According to vdW-DF-cx, B2 PdIn has a unit cell dimension a of 3.253 Å. Experiment gives PdIn (Pm-3m) a = 3.249 Å (B2). According to AM05, BiSeI (Pnma) (remark: it relaxed far from the starting structure) has a unit cell dimension a of 8.595 Å, a unit-cell parameter b of 4.178 Å and a unit cell dimension c of 12.127 Å. As measured, BiSeI (Pnma) has a = 8.707, b = 4.22, c = 10.584 Å (on the paper's own axes). At the optB88-vdW level, CsInCl3 (I4/m) shows a unit cell dimension a of 16.971 Å and a unit cell dimension c of 11.058 Å. According to rev-vdW-DF2, tetragonal PbTiO3 (P4mm) has a unit cell dimension a of 3.877 Å and a unit cell dimension c of 4.332 Å. When it is measured, a = 3.9 Å (tetragonal perovskite, ceramic, 300 K, powder XRD). According to RPBE, K₂Mg(CO₃)₂ (R-3m) has a unit cell dimension a of 5.278 Å and a unit cell dimension c of 18.746 Å. Measurements on K2Mg(CO3)2 (R-3m) find a = 5.154, c = 17.288 Å (single crystal, synchrotron single-crystal XRD). At the HSEsol level, full-Heusler Ni₂TiIn shows a unit cell dimension a of 6.002 Å. In the lab, it shows a = 6.098 Å (X-ray diffraction). According to revTPSS, tetragonal SrC2 (I4/mmm) has a unit cell dimension a of 4.097 Å and a unit cell dimension c of 6.811 Å. Measurements on it find a = 4.12, c = 6.69 Å (C11). According to DFT (PBEsol), tetragonal NdVO₄ has a unit cell dimension a of 7.338 Å and a unit cell dimension c of 6.390 Å. Measurements on it find a = 7.329, c = 6.436 Å (zircon). At the LAK level, alpha-ThC2 (C2/c) shows a unit cell dimension a of 6.814 Å, a unit-cell parameter b of 4.288 Å, a unit cell dimension c of 6.825 Å and a beta of 102.62 deg. In experiments on ThC2 (C2/c), a = 6.691, b = 4.231, c = 6.744 Å (monoclinic C2/c, powder, on the paper's own axes). At the r2SCAN+D4 level, orthoferrite SmFeO₃ shows a unit cell dimension a of 5.611 Å, a unit-cell parameter b of 7.675 Å and a unit cell dimension c of 5.359 Å. Experimentally, it has a = 5.591, b = 7.711, c = 5.402 Å (295 K, powder XRD, on the paper's own axes). At the rVV10 level, RbBiGeS₄ (P2₁/c) shows a unit cell dimension a of 6.683 Å, a unit-cell parameter b of 6.847 Å, a unit cell dimension c of 17.817 Å and a beta of 108.30 deg. At the HSEsol level, thio-LISICON Li₄GeS₄ shows a unit cell dimension a of 13.962 Å, a unit-cell parameter b of 7.682 Å and a unit cell dimension c of 6.084 Å. Measurements on it find a = 14.034, b = 7.755, c = 6.15 Å (diffraction, on the paper's own axes).